Simulation summary

compound; space group; system; functional; remark; result; experimental value
Cu; Fm-3m; -; PBE; -; volume 12.0 Å3/atom; volume = 11.83 Å³/atom (diffraction)
AgCrS2; R3m; spins alternating (10-11) planes; PBE; -; magnetization M 0.00 μB per atom; -
NbS2; P-3m1, trigonal; +2% (0001) biaxial strain; LDA; -; "N(E) within ~0.2 eV of E_F 0.627 states/eV per atom; average Fermi velocity 4.352 10⁵ m/s"; -
Zn2PbSn; Pm; -; MACE-MPA-0 (machine-learned potential); doubtful; volume 23.1 Å3/atom; -
ordered Sn0.1Si0.4Ge0.5; R3m, rhombohedral; +1% (11-20) biaxial strain; PBE; doubtful: the k-mesh, or the interpolation on it, may be too coarse; N(E) within ~0.2 eV of E_F 0.067 states/eV per atom; -
LaCo2Al3; Cmcm, orthorhombic; -; PBE; -; "unit-cell parameter a 10.12 Å; b lattice parameter 7.692 Å; cell length c 5.236 Å"; -
RbKCd2F6; Fm-3m, cubic; -; vdW-DF2; -; E_f -2.76 eV per atom; -
ThGa; Pnma, orthorhombic; -; rVV10+SOC; -; N(E) within ~0.4 eV of E_F 0.926 states/eV per atom; -
KCu2NbSe4; Ama2, orthorhombic; -; PW91; doubtful; hole eff. mass (directional harmonic avg.) 0.938 m0; -
delafossite CuRhO2; R-3m; -; PBE; -; volume 12.1 Å3/atom; volume = 11.71 Å³/atom (diffraction)
In2AlAs3; P3m1, trigonal; -; PBEsol; -; "second-order elastic constant C33 113.8 GPa; second-order elastic constant C44 26.29 GPa; Hill-averaged Poisson ratio 0.286; H_V (empirical estimate) 4.515 GPa; longitudinal sound velocity v_l (polycrystalline) 4.448 km/s; transverse elastic wave velocity in the polycrystal 2.433 km/s"; -
Cd5HgS2Se4; P3m1; -; PBE+D3; -; E_f -0.60 eV per atom; -
LaYSc2O6; Cm, monoclinic; -; vdW-DF-cx; -; hole eff. mass (directional harmonic avg.) 1.786 m0; -
SrPbAsBr; Pmm2, orthorhombic; -; PBE+D3; -; theoretical VBM–CBM gap 0.28 eV; -
Sc2InN3; I4/mmm, tetragonal; -; PBEsol; -; volume 11.7 Å3/atom; -
WS2; -; 2D slab, biaxial in-plane strain ε = +2%; PBEsol; -; "elastic strain energy 11.22 meV per atom; average in-plane stress (tensile positive) 3.053 N/m"; -